First-principles data

At the r2SCAN level, Zn3Ga3Sn [P63/mmc] shows a first-neighbor distance r(Zn–Ga) of 2.59 Å and a first-neighbor distance r(Zn–Sn) of 2.88 Å.
At the HSE06 level, KBr7 [Cmcm] shows a calculated band gap of 2.16 eV.
According to r2SCAN, CrPt9Zn2 [P4/mmm] has a logarithmic derivative of the magnetic moment with respect to volume of 1.04 and a bulk modulus (K) of 235 GPa.
At the r2SCAN level, Ag2Mg3Y [C2/m] shows an average QTAIM atomic volume of Y of 18.4 Å³, an average QTAIM atomic volume of Mg of 10.4 Å³ and an average QTAIM atomic volume of Ag of 42.7 Å³.
According to r2SCAN, TlF3 [Pnma] has a bandgap pressure coefficient αP of 6.6 meV/GPa, a calculated band gap volume deformation potential of -0.43 eV, a calculated derivative of the smallest direct gap with respect to ln V of -1.37 eV and a bulk modulus (K) of 65.2 GPa.
According to r2SCAN, LaSiBO5 [P31] has a n(La 5d) per atom summed over filled states of 1.0, an occupied La 5d band centre relative to the VBM of -2.96 eV, a n(La 4f) per atom summed over filled states of 0.2, an occupied La 4f band centre relative to the VBM of -2.00 eV, a n(Si 3p) per atom summed over filled states of 0.9 and an occupied Si 3p band centre relative to the VBM of -4.26 eV.
According to r2SCAN, CsClO3 [R3m] has a first-neighbor distance r(Cl–O) of 1.49 Å and a first-neighbor distance r(Cs–O) of 3.23 Å.
At the r2SCAN level, PaTlLiS4 [P2_1/m] shows a calculated band gap of 0.00 eV.
According to r2SCAN, AcCoSn2 [Cmcm] has a magnitude of the Co spin magnetic moment with spin-orbit coupling of 1.46 μ_B.
According to r²SCAN+U, MnZnGe2O6 [C2/c] has a mean atomic spin moment of manganese including its induced spin density of 5 μ_B.
According to r2SCAN, Sc7C2Cl10 [C2/m] has a volume of 20.4 Å^3/atom.
At the r²SCAN+U level, Mn2Lu2O7 [Fd-3m] shows a TC of 57 K, a magnetic ordering temperature in the mean-field approximation of 95 K, a Curie-Weiss temperature θCW of 95 K, an energy width of the spin-wave spectrum of 23 meV, a spin-wave exchange stiffness D of 27 meV Å² and an exchange stiffness constant of 0.55 pJ/m. As measured, it has a Curie-Weiss temperature of 59.9 K (by magnetic susceptibility, on a powder).
According to r2SCAN, BiInLa6 [P4/mmm] has a Re(ε) at 633 nm of -11 and an imaginary part of the relative permittivity at 633 nm of 17.
According to r2SCAN, GaRu4Hf3 [R-3m] has a g(EF) of 0.43 per eV per atom.
According to r2SCAN, Ba3In2Si2 [Immm] has a first-neighbor distance r(In–Si) of 2.69 Å, a first-neighbor distance r(Ba–Si) of 3.54 Å and a first-neighbor distance r(Ba–In) of 3.55 Å.
At the r2SCAN level, CoFe12Ge3 [Pm-3m] shows a logarithmic derivative of the magnetic moment with respect to volume of 0.65 and a bulk modulus (K) of 163 GPa.